Simulation summary

[MACE-MPA-0 (machine-learned potential)] cubic SrZrO3 in Pm-3m, +1% biaxial strain in the (111) plane: energy relative to the unstrained cell = 2.434 meV/atom, mean in-plane stress, positive in tension = 2.622 GPa
[PBE] HfO₆Pb₂Ti in #25 (remark: doubtful): hole mass (harmonic mean over directions) = 0.562 m_e
[PBEsol] Li₂Pd in #191: density of states within about 0.2 eV of the Fermi level = 0.239 states/eV per atom, mean Fermi velocity = 8.368 10⁵ m/s, Drude plasma energy (mean over directions) = 5.905 eV, Drude plasma energy (in the basal plane) = 4.484 eV, Drude plasma energy (along c) = 8.025 eV, resistivity times mean free path, ρλ (mean over directions) = 12.58 10⁻¹⁶ Ω m²
[GW (G₀W₀@PBE)] thortveitite-type indium disilicate: calculated smallest direct gap = 5.017 eV
[PBEsol] Ga₃P₂Sb in #119, on the lattice of Ga3As2Sb: mean distance to the nearest neighbour = 2.491 Å, mean distance from the P site to its 4 nearest neighbours = 2.461 Å
[HSE06@PBE] Sb₂Se₃ (antimony selenide) in #58: calculated band gap = 0.68 eV [experiment: Sb2Se3 (orthorhombic, Pnma): band gap 1.2 eV]
[rVV10] Ti2P2As3I3 in Cm: density of states within about 0.2 eV of the Fermi level = 0.416 states/eV per atom
[PBE] Ni₃Pd in #65, at 16 GPa: mean Fermi velocity = 2.961 10⁵ m/s, spin polarisation near the Fermi level = -59.80 %, largest spin moment on one atom = 0.642 μB
[PW91] Ta₂W₃ in #69, +1.2% biaxial strain in the (010) plane: density of states within about 0.2 eV of the Fermi level = 0.551 states/eV per atom
[PBE] FePt (iron platinum) in #221 (remark: not the ground state): volume = 14.3 Å³ per atom [experiment: FePt (P4/mmm): volume 13.70 Å³/atom (diffraction)]
[PBEsol] cubic antiperovskite NTi₃Tl: density = 8.363 g/cm³, mean distance to the nearest neighbour = 2.251 Å, lattice constant a = 4.158 Å, mean distance from the Tl site to its 12 nearest neighbours = 2.940 Å [experiment: a = 4.191 Å (powder)]
[PET-OMAD-S (machine-learned potential)] Ta2Nb2CN3 in P-6m2: volume = 10.8 Å³ per atom
[SevenNet-0 (machine-learned potential)] NSeTa in #14 (remark: doubtful: it relaxed to a cell whose proportions differ from the given one's by over 8%): shear modulus (Hill average) = 39.69 GPa, Young's modulus (Hill average) = 108.2 GPa, Poisson's ratio (Hill average) = 0.363, longitudinal speed of sound in a polycrystal = 4.204 km/s, transverse speed of sound in a polycrystal = 1.950 km/s, elastic Debye temperature = 268.0 K
[PBEsol] Co4B3 in C2/c, -0.5% uniaxial strain along [100]: volume = 8.0 Å³ per atom
[PBEsol] Al₂GaInP₄ in #6, Pm order with 62% unlike pairs: lattice constant a = 6.456 Å, lattice constant b = 3.920 Å, lattice constant c = 6.796 Å, density = 3.498 g/cm³, mean distance to the nearest neighbour = 2.379 Å
[PBE+U] B₄C₂Gd₂Rh₉ in #191: largest spin moment on one atom = 6.900 μB
[PET-OMat-S (machine-learned potential)] Ga₄Mg₃N₈Zn₃ in #5: energy of formation = -0.29 eV per atom
[r²SCAN] TaWC2 in Pmm2, +1% biaxial strain in the (001) plane: longest distance from C to its first shell of neighbours = 2.276 Å, strain normal to the (001) plane = -0.639 %
[PBE] AlCd₃ in #123, on the lattice of Ga3Al (remark: doubtful; without LO-TO splitting): top optical phonon = 261 cm⁻¹
[r²SCAN] AsGeKO in #160: mean electron mass = 0.42 electron masses
[WC] hexagonal close-packed nickel: net moment = 0.64 μB per atom [experiment: Ni (fcc, Fm-3m): saturation moment per atom 0.61 μB]
[PBEsol] ordered PbSe₀.₅Te₀.₅ in #26, +3% biaxial strain in the (100) plane, other dimensions held: mean distance to the nearest neighbour = 2.993 Å, shortest distance from Te to its first shell of neighbours = 3.147 Å, longest distance from Te to its first shell of neighbours = 3.406 Å
[PET-OMat-S (machine-learned potential)] ClPPbSn in #160: elastic constant C44 = 16.33 GPa
[r²SCAN] CO₄Sn in #125: calculated band gap = 0.00 eV
[PBE+U] Cr₂O₈Sb₂Sr in #148: net moment = 0.46 μB per atom
[PBEsol] LiSbSe₂ in #166: lowest optical phonon at the zone centre (negative if imaginary) = 62.23 cm⁻¹
[PBEsol] HfW4C5 in R-3m: volume = 10.6 Å³ per atom
[r²SCAN] Ba₂HfNbO₆ in #123: volume = 14.2 Å³ per atom
[rev-vdW-DF2] As₅B₃Sb₂ in #42, at 0.5 GPa: density of states within about 0.2 eV of the Fermi level = 0.423 states/eV per atom
[SevenNet-l3i5 (machine-learned potential)] LuTaO₄ (lutetium tantalate) in #31: lowest optical phonon at the zone centre (negative if imaginary) = 20.06 cm⁻¹
[LDA] LaFeO₃ (lanthanum ferrite) in #74: density of states within about 0.4 eV of the Fermi level = 0.560 states/eV per atom, spin polarisation near the Fermi level = -62.35 %, largest spin moment on one atom = 2.211 μB [experiment: LaFeO3 (Pnma): ordered moment 4.6 μB (for Fe)]
[Stillinger-Weber (force field)] CdSSeZn in #160: lowest optical phonon at the zone centre (negative if imaginary) = 89.45 cm⁻¹